Simulation summary

K$_2$PdBr$_4$ (P4/mmm)
functional: PBEsol
atomic volume: 33.1 Å^3/atom
experiment: volume 33.79 Å³/atom (diffraction)

K$_2$Fe$_3$SnF$_{12}$ (C2/m)
functional: PBE+U
atomic volume: 17.4 Å^3/atom

BaSrHf2O6 (P4/mmm, no. 123), [001] axis strained uniaxially by -1%
functional: CHGNet 0.3.0+D3(BJ) (machine-learned potential)
atomic volume: 14.2 Å^3/atom

Ge$_2$Si (I-4m2), (110) in-plane biaxial strain of +2%
functional: PET-MAD-S 1.6 (machine-learned potential)
atomic volume: 22.4 Å^3/atom

KHg (P-1), (001) in-plane biaxial strain of +1.5%
functional: MACE-MPA-0 (machine-learned potential)
atomic volume: 40.6 Å^3/atom
experiment: unstrained KHg (P-1): volume 36.73 Å³/atom (diffraction)

Ca$_2$In$_3$As$_3$ (P4mm), ε_[110] = +0.5%, uniaxial
functional: SevenNet-l3i5 (machine-learned potential)
atomic volume: 25.9 Å^3/atom

double perovskite MoCoBa2O6, (001) plane strained biaxially by -2%
functional: SevenNet-l3i5 (machine-learned potential)
atomic volume: 13.8 Å^3/atom
experiment: unstrained MoCoBa2O6 (Fm-3m): volume 13.22 Å³/atom (diffraction)

Sb$_2$Se$_3$ (Pnma)
functional: PET-MAD-S 1.6+D3(BJ) (machine-learned potential)
atomic volume: 27.9 Å^3/atom
experiment: volume 27.09 Å³/atom (diffraction)

rutile-type ZrO$_2$, (001) in-plane biaxial strain of -0.5%
functional: MACE-MPA-0+D3(BJ) (machine-learned potential)
atomic volume: 13.1 Å^3/atom
experiment: unstrained ZrO2 (P21/c): volume 11.72 Å³/atom (diffraction)

Li$_4$AlGa$_3$O$_8$ (P1), (001) in-plane biaxial strain of -1.2%
functional: r²SCAN
atomic volume: 10.4 Å^3/atom

Co2PAs (Pmc21), -3.6% biaxial strain in the (001) plane
functional: PET-MAD-S 1.6 (machine-learned potential)
atomic volume: 11.7 Å^3/atom

BN (P6$_3$/mmc)
functional: LDA
atomic volume: 8.7 Å^3/atom
experiment: volume 9.04 Å³/atom (diffraction)